Simulation summary

cubic Al2 Fe3 La5 (I2_13) / GGA-PBE / magnetic moment per atom 0.00 μB/atom
orthorhombic Fe4 Pd1 Pt3 (Cmmm), +1% isotropic strain within the (010) plane / GGA-PBE / magnetic moment per atom 1.65 μB/atom
layered LiNiO2 / GGA-PBE / magnetic moment per atom 0.25 μB/atom
orthorhombic Cr1 N3 Ti1 Zr1 (Imm2) / GGA-PBE / magnetic moment per atom 0.36 μB/atom
tetragonal Cl10 Cs6 Fe1 Zn1 (I-42m) / GGA-PBEsol / magnetic moment per atom 0.22 μB/atom
tetragonal Fe1 O6 Sr2 V1 (P4/mmm), P = 8 GPa / GGA-PBEsol / magnetic moment per atom 0.28 μB/atom
hexagonal Fe1 Nb1 Se4 (P-6m2), +1.2% isotropic strain within the (0001) plane / LDA / magnetic moment per atom 0.25 μB/atom
tetragonal Ca1 Mn1 Si1 (P4/nmm), +1.5% [001] uniaxial strain / LDA / magnetic moment per atom 0.62 μB/atom
Se4 V1 Zr1, sheet / HSE / magnetic moment per atom 0.21 μB/atom
orthorhombic Fe1 Ni6 Pt1 (Pmm2), -1% isotropic strain within the (001) plane / TPSS / magnetic moment per atom 0.89 μB/atom
tetragonal Fe1 Mn6 Ni7 (P4/mmm), -4.5% isotropic strain within the (001) plane / WC / magnetic moment per atom 2.12 μB/atom
CoCuSnBi (P3m1), on the lattice of AuCuSnBi / rSCAN / magnetic moment per atom 0.35 μB/atom
rhombohedral Mn1 O3 Zn1 (R32), +1.5% isotropic strain within the (0001) plane / LDA / magnetic moment per atom 0.00 μB/atom
ZrMnAu (C2/m), -3% biaxial strain in the (010) plane, other dimensions held / GGA-PBEsol / magnetic moment per atom 0.91 μB/atom
orthorhombic Nb1 O8 Ti3 (C222), +1% isotropic strain within the (001) plane / GGA-PBE / magnetic moment per atom 0.04 μB/atom
tetragonal Al2 Co1 Cu1 (P4/mmm) / r²SCAN / magnetic moment per atom 0.16 μB/atom
rhombohedral Mn3 O6 Te1 (R-3), -0.75% isotropic strain within the (11-20) plane / r²SCAN (remark: not the ground state) / magnetic moment per atom 1.50 μB/atom
orthorhombic Ca4 Fe6 Mo1 O16 (Fmm2) / PBE+U / magnetic moment per atom 0.00 μB/atom
monoclinic MnSb2S4, +0.75% isotropic strain within the (001) plane / LDA / magnetic moment per atom 0.71 μB/atom
tetragonal B2 Cr1 Zr2 (P4/mbm), keeping the Nb2CrB2 lattice / r²SCAN / magnetic moment per atom 0.30 μB/atom
trigonal Fe8 Mo1 W3 (P3m1), -2% isotropic strain within the (10-10) plane / GGA-PBE (remark: doubtful) / magnetic moment per atom 0.41 μB/atom
hexagonal Co5 Y1 (P6/mmm), +1.5% isotropic strain within the (0001) plane / GGA-PBE / magnetic moment per atom 1.18 μB/atom [experimental value: unstrained Co5 Y1 (P6/mmm): saturation moment per atom = 1.388 μB]
antiperovskite Mn3GaC, keeping the Mn3AlC lattice / r²SCAN / magnetic moment per atom 1.59 μB/atom [experimental value: unstrained Mn3GaC (cubic perovskite, Pm-3m): saturation moment per atom = 0.852 μB (ferromagnetic cubic phase)]
H4FePtO4 (P2/m) / HSE / magnetic moment per atom 0.20 μB/atom
monoclinic Fe3 Ni2 (C2/m), -2.4% isotropic strain within the (100) plane / GGA-PBEsol / magnetic moment per atom 1.70 μB/atom [experimental value: unstrained Fe0.6Ni0.4 (alloy, Fm-3m): saturation moment per atom = 1.673 μB (5 K, SQUID magnetometry)]
NiHgF3 (Pm-3m), spins alternating (111) planes / LDA / magnetic moment per atom 0.00 μB/atom
trigonal Hf3 V2 (P3m1), keeping the Hf3Ta2 lattice / LDA / magnetic moment per atom 0.00 μB/atom
Fe2Pt3PdNi2 (Pmm2), -1.6% uniaxial strain along [001] / LDA / magnetic moment per atom 1.12 μB/atom
tetragonal Co3 Fe4 Ni1 (P4/mmm) / LAK / magnetic moment per atom 2.29 μB/atom
trigonal Ga2 In1 Mn3 Ni6 (P-3m1) / r²SCAN / magnetic moment per atom 1.21 μB/atom
orthorhombic F5 Fe1 Pd1 Rb1 (Imma) / PBE+U / magnetic moment per atom 0.00 μB/atom
trigonal S3 Se1 V1 W1 (P3m1), keeping the WMoS3Se lattice / HSE / magnetic moment per atom 0.17 μB/atom